Computed values

DFT-LDA gives SnIn2S2Te2 (I-4m2) an average volume per atom of 26.1 Å3/atom.

PW91 predicts that rock-salt tantalum carbide (Fm-3m) has an average volume per atom of 11.2 Å3/atom. Experiment gives it a volume of 11.04 Å³/atom (diffraction).

DFT (PBEsol) gives Hf3ZrO8 (P-4m2) an average volume per atom of 10.9 Å3/atom.

DFT (PBEsol) predicts that Hg3Zn (Fm-3m) has an average volume per atom of 21.6 Å3/atom.

DFT (PBE) gives ordered Ge0.25Si0.75 (P3m1) (-1.2% biaxial strain in the (0001) plane) an average volume per atom of 20.7 Å3/atom.

r2SCAN+rVV10 gives VOCl (Pmmn) (+0.75% biaxial strain in the (001) plane) an average volume per atom of 16.4 Å3/atom. When unstrained VOCl (Pmmn) is measured, the volume is 16.44 Å³/atom (diffraction).

r2SCAN+rVV10 gives MoReS4 (P-6m2) an average volume per atom of 18.0 Å3/atom.

CHGNet 0.3.0+D3(BJ) (machine-learned potential) gives IK10N3 (P-6m2) (+2.4% uniaxial strain along [0001]) an average volume per atom of 35.6 Å3/atom.

PBE+D3(BJ) gives BiS2 (bismuth disulfide) (C2/m) an average volume per atom of 23.2 Å3/atom.

rigid-ion Morse (force field) predicts that Al2O6SrZr (R32) (at 8 GPa) has an average volume per atom of 10.0 Å3/atom.

DFT (PBEsol) gives ordered Zr0.5Ti0.5Se2 (I-4m2) (+1.5% uniaxial strain along [100]) an average volume per atom of 23.7 Å3/atom. As measured, unstrained Zr0.5Ti0.5Se2 (P2/m) has a volume of 23.13 Å³/atom (diffraction).

PET-OMat-S (machine-learned potential) predicts that ordered Zr0.5Ti0.5O2 (P2/c) (+1.2% biaxial strain in the (001) plane) has an average volume per atom of 13.2 Å3/atom.

vdW-DF-cx predicts that AlBN2 (P-6m2) has an average volume per atom of 11.9 Å3/atom.

TPSS predicts that MoN2Zr (P-3m1) has an average volume per atom of 11.1 Å3/atom.

DFT (PBEsol) predicts that AgAlCu (Imma) has an average volume per atom of 15.3 Å3/atom.

MACE-MPA-0 (machine-learned potential) gives Mo5W (P2/m) an average volume per atom of 15.7 Å3/atom.